Task: estimate the DFT-HSE06 result for a (100) film of YRu2GeSi (about 8 Å thick, with Fe for the outermost Ru) (remark: doubtful: this k-mesh is coarse for a metal).
Answer: vacuum work function 4.15 eV

Task: estimate the DFT-PBEsol result for SrZn2Al2 [I4/mmm].
Answer: K0 63 GPa

Task: estimate the DFT-r2SCAN result for the (100) surface of Fe4Pt2Pd2Ni [C2/m] (21.5 Å film).
Answer: mean distance to the closest neighbouring atom 2.567 angstrom, film thickness (nucleus to nucleus) 20.64 angstrom and minimum distance between any two atoms 2.445 angstrom

Q: What does DFT-HSE06 give for the (010) facet of monoclinic PbSnSTe [Cm, No. 8] (4.3 Å thick film)?
A: The mean distance to the closest neighbouring atom is 2.717 angstrom, the film thickness (nucleus to nucleus) is 2.394 angstrom and the minimum distance between any two atoms is 2.561 angstrom.

Q: What does DFT-HSE06 give for a neutral Mo vacancy in Mo4Cr [I4/m] (25-atom cell)?
A: The electronic density of states near the Fermi level (within about 0.4 eV) is 0.500 states/eV per atom.

Task: estimate the DFT-r2SCAN result for BaMg2Sn2 [P4/nmm].
Answer: electronic density of states near the Fermi level (within about 0.4 eV) 0.216 states/eV per atom

Q: What does PET-OMAD-S (machine-learned potential) give for the (101) surface of ScV2Ga4 [I4/mmm] (8.0 Å film)?
A: The E_surf is 1.57 J/m².

Q: What does DFT-r2SCAN give for Fe_Pt (next to 2 In and 10 Pt) in hexagonal Pt5In [P-62m, No. 189] (1-in-30 replacement)?
A: The substitution energy E_sub is -0.60 eV.

Task: estimate the OFR2 result for monoclinic Cu2HgSnSe3Te [Cm, No. 8].
Answer: electronic density of states near the Fermi level (within about 0.4 eV) 0.164 states/eV per atom

Q: What does DFT-PBEsol give for neutral V_Te (site 3 of 7) in trigonal W2Mo2STe7 [P3m1, No. 156] (36-atom cell, μi = μi(pure element)) (remark: doubtful: it includes the strain energy of another functional's geometry)?
A: The ΔEf is 2.59 eV.

Task: estimate the HSE06+D3(BJ) result for orthorhombic TaMoS2Se2 [Pmc21, No. 26].
Answer: calculated bandgap 0.00 eV

Q: What does DFT-PBEsol give for the (110) facet of monoclinic Fe5O8 [C2/m, No. 12] (4.8 Å thick film)?
A: The electronic density of states near the Fermi level (within about 0.2 eV) is 0.917 states/eV per atom, the electron spin polarization in an energy window around EF is -60.02 % and the highest spin moment of any atom is 2.701 Bohr magnetons.

Task: estimate the mBEEF result for rhombohedral Zn2TaNb3N8 [R-3m, No. 166].
Answer: volume per atom 11.9 Å³ per atom

Task: estimate the optB86b-vdW result for PbSnPo2 [R-3m] (remark: doubtful: it includes the strain energy of another functional's geometry).
Answer: enthalpy of formation -0.22 eV atom⁻¹

Q: What does DFT-HSE06 give for CdZn2O3 [Cc]?
A: The a is 5.783 angstrom, the cell length b is 10.09 angstrom, the length of lattice vector c is 5.745 angstrom, the volumetric mass density is 6.095 g/cm3, the mean distance to the closest neighbouring atom is 2.010 angstrom and the conventional-cell β is 108.8 deg.

Task: estimate the TASK result for tetragonal Ra2TeH2 [I4/mmm, No. 139].
Answer: me* 0.44 mₑ

Q: What does PBE0@PBE give for trigonal ordered HfS0.5Se1.5 [P3m1, No. 156]?
A: The calculated maximum gap around the Fermi energy is 1.935 eV and the calculated E_LUMO − E_HOMO is 1.935 eV.
Measurements on HfS0.5Se1.5 (alloy, P-3m1) find a band gap of 1.35 eV (300 K, optical absorption edge).

Task: estimate the DFT-r2SCAN result for the (010) surface of Hf4O [Fdd2] (13.9 Å film).
Answer: mean distance to the closest neighbouring atom 2.228 angstrom, film thickness (nucleus to nucleus) 12.78 angstrom and minimum distance between any two atoms 2.078 angstrom

Task: estimate the DFT (LDA) result for CsCl-type AlY (remark: doubtful: it includes the strain energy of another functional's geometry).
Answer: enthalpy of formation -0.45 eV atom⁻¹

Task: estimate the DFT-PBEsol result for monoclinic Fe3Pt2Pd [P2/m, No. 10].
Answer: minimum distance between any two atoms 2.627 angstrom

Q: What does PET-OMat-S (machine-learned potential) give for monoclinic GaAl2Sb3 [Cc, No. 9]?
A: The enthalpy of formation is -0.14 eV atom⁻¹.

Task: estimate the DFT-r2SCAN result for N_O (next to 4 Mg and 2 Ni) in orthorhombic MgNiO2 [Pmmm, No. 47] (1-in-24 replacement).
Answer: net μ_spin per cell 1 Bohr magnetons and highest spin moment of any atom 1.663 Bohr magnetons

Q: What does DFT (LDA) give for a (001)-cut slab of CaPtH4 (film thickness ~10 Å, plane indexed on the ordered lattice, F replacing the outermost H atoms)?
A: The VBM depth below vacuum is 5.07 eV.

Q: What does OFR2 give for Br_Te (site 2 of 2) in trigonal NbWSe3Te [P3m1, No. 156] (1-in-6 replacement) (remark: doubtful: it includes the strain energy of another functional's geometry)?
A: The substitution energy E_sub is -0.01 eV.

Task: estimate the rev-vdW-DF2 result for neutral Nb_Ru (next to 1 Nb, 3 Ta and 4 Ti) in trigonal Ti3Ta2NbRu6 [P-3m1, No. 164] (36-atom cell, μi = μi(pure element)) (remark: doubtful: it includes the strain energy of another functional's geometry).
Answer: ΔEf 0.03 eV

Q: What does DFT-r2SCAN give for wolframite-type NiMoO4?
A: The a is 4.571 angstrom, the cell length b is 5.669 angstrom and the length of lattice vector c is 4.865 angstrom.

Task: estimate the DFT-PBEsol result for monoclinic Fe4PtPd [P2/m, No. 10].
Answer: calculated bandgap 0.00 eV

Task: estimate the DFT-PBEsol result for neutral V_Al in tetragonal YGaAl2 [P4/mmm, No. 123] (32-atom supercell).
Answer: electronic density of states near the Fermi level (within about 0.4 eV) 0.337 states/eV per atom

Q: What does PET-OMat-S+D3(BJ) (machine-learned potential) give for a neutral H interstitial in YHBr2 [R3m] (28-atom cell, from the pure elements)?
A: The ΔEf is 1.52 eV.

Task: estimate the DFT-PBEsol result for neutral V_In in tetragonal In4GaNAs4 [I-4, No. 82] (30-atom cell, μi = μi(pure element)).
Answer: ΔEf 3.63 eV

Q: What does vdW-DF-C09 give for neutral V_Hg (next to 4 Se) in triclinic Cd5Hg3Se6Te2 [P1, No. 1] (32-atom cell, μi = μi(pure element)) (remark: doubtful: it includes the strain energy of another functional's geometry)?
A: The ΔEf is 2.15 eV.

Q: What does PET-OMat-S (machine-learned potential) give for tetragonal SrPtAgGa2 [P4/nmm, No. 129]?
A: The enthalpy of formation is -0.61 eV atom⁻¹.